DFT results

Compound	Space group	Case	measured	Functional	Remark	Result
Cs2MnCl4Br2	I4/mmm, No. 139	-	-	MN15-L	doubtful	mean electron effective mass 0.65 electron masses
ReWS3Se	P3m1	-	-	r2SCAN+D3(BJ)	-	lowest optical phonon at the zone centre (negative if imaginary) 24.17 cm⁻¹
HfTiSn2C4 (hafnium titanium tin carbide)	P3m1, No. 156	-	-	PET-MAD-S 1.6+D3(BJ) (machine-learned potential)	-	bulk modulus 152 GPa
SrSnSb2O8	C2/m, No. 12	-	-	WC	doubtful	hole mass (harmonic mean over directions) 2.473 m_e
TaRh2Zn intermetallic	P4/mmm, No. 123	-	-	optB86b-vdW	-	formation energy -0.5 eV per atom
Sc2AlSi2 (scandium aluminum silicide)	Immm, No. 71	-	-	MACE-MPA-0 (machine-learned potential)	-	formation energy -0.7 eV per atom
Mg3CdZn2O6 (magnesium cadmium zinc oxide)	P3m1, No. 156	-	-	PBEsol	-	lowest optical phonon at the zone centre (negative if imaginary) 41.00 cm⁻¹
Mn2SiMoC4	P3m1, No. 156	-	-	LAK	-	density of states within about 0.2 eV of the Fermi level 0.237 states/eV per atom; spin polarisation near the Fermi level 67.96 %; largest spin moment on one atom 3.107 μB
theta-aluminum oxide	-	biaxially strained by +1% in the (001) plane	unstrained Al2O3 (C2/m): volume 9.37 Å³/atom (diffraction)	r2SCAN	-	volume 10 Å³ per atom
CaMgAg2 intermetallic	C2/m, No. 12	-	-	PET-OMat-S (machine-learned potential)	-	highest zone-centre vibration of the computed cell 228.5 cm⁻¹
CsRbHOCl	P1, No. 1	biaxially strained by +1.5% in the (001) plane	-	HSE06	-	theoretical band gap 4.6 eV
Al7NP6	I-4m2	-	-	HSE06	-	theoretical band gap 2.2 eV
platinum(II) sulfide	P4_2/m, No. 84	biaxially strained by +0.75% in the (001) plane	-	SevenNet-l3i5 (machine-learned potential)	without LO-TO splitting	highest zone-center phonon frequency 412 cm⁻¹
Mg2Sc2Zr intermetallic	I4/mmm, No. 139	-	-	r2SCAN+SOC	-	formation energy -0.1 eV per atom
AlB2-type zirconium diboride	P6/mmm, No. 191	uniaxial [1-100] strain of -2.4%	unstrained ZrB2 (P6/mmm): volume 10.18 Å³/atom (diffraction)	SCAN+rVV10	-	volume 10 Å³ per atom
BaScAgS2Se	Cmcm, No. 63	at a pressure of 1 GPa	-	DD-PBE0	-	theoretical band gap 2.0 eV
Ni2Sn	P4/nmm	-	-	r2SCAN	-	formation energy -0.1 eV per atom
Nb2AuC (niobium gold carbide)	R-3m, No. 166	-	-	HSE06	-	volume 15 Å³ per atom
Al7P2As2Sb3	I-4m2	-	-	PET-MAD-S 1.6 (machine-learned potential)	-	formation energy -0.4 eV per atom
ZrZnGa2 intermetallic	P4/mmm, No. 123	-	-	OFR2	-	formation energy -0.5 eV per atom
Ag2SnSb	R3m	-	-	MS1	-	density of states within about 0.2 eV of the Fermi level 0.395 states/eV per atom; mean Fermi velocity 8.753 10⁵ m/s
Ni4SeO3	I-42m, No. 121	-	-	PET-MAD-S 1.6 (machine-learned potential)	-	volume 12 Å³ per atom
Li2InAlSe3S	P1, No. 1	-	-	r2SCAN	-	formation energy -1.2 eV per atom
body-centered cubic molybdenum	-	uniaxial [001] strain of +3%	unstrained Mo (Im-3m): volume 15.57 Å³/atom (diffraction)	PET-MAD-S 1.6 (machine-learned potential)	-	volume 16 Å³ per atom
GeSiS2Se2	C2, No. 5	-	-	PBEsol	-	transverse speed of sound in a polycrystal 2.013 km/s; elastic Debye temperature 228.7 K
Mg6Ga3SiGe2	C2, No. 5	-	-	HSE06	-	density of states within about 0.4 eV of the Fermi level 0.170 states/eV per atom; energy of mixing from Mg2GaSi and Mg2GaGe in the Amm2 structure 0.261 meV/atom
CsLi2As (cesium lithium arsenide)	Pmmn, No. 59	-	-	PBEsol	doubtful	mean electronic relative permittivity 6.525; mean lattice thermal conductivity at 300 K 1.400 W/(m K); mean lattice thermal conductivity at 300 K with a single isotope of each element 1.419 W/(m K); long-wavelength refractive index (mean over directions) 2.554
Ni2CuAl intermetallic	I4/mmm, No. 139	(001) biaxial strain, ε∥ = +1%, ε⊥ = 0	-	HSE06	-	theoretical band gap 0.0 eV
Li2AcInSe3S	Cm, No. 8	-	-	PBEsol	-	bulk modulus 50 GPa
Y6BiO12	R-3	-1.5% biaxial strain in the (11-20) plane	-	vdW-DF2	-	density of states within about 0.4 eV of the Fermi level 0.564 states/eV per atom
W2AgRh	Pmm2	-	-	HSE12	-	density of states within about 0.2 eV of the Fermi level 0.431 states/eV per atom; mean Fermi velocity 5.889 10⁵ m/s
Ag2ZnSiS4	I-4	-	-	PET-OMat-S (machine-learned potential)	-	lowest optical phonon at the zone centre (negative if imaginary) 34.72 cm⁻¹; mean lattice thermal conductivity at 300 K 0.821 W/(m K); lattice thermal conductivity across the c axis at 300 K 0.861 W/(m K); lattice thermal conductivity along the c axis at 300 K 0.742 W/(m K); mean lattice thermal conductivity at 300 K with a single isotope of each element 0.827 W/(m K)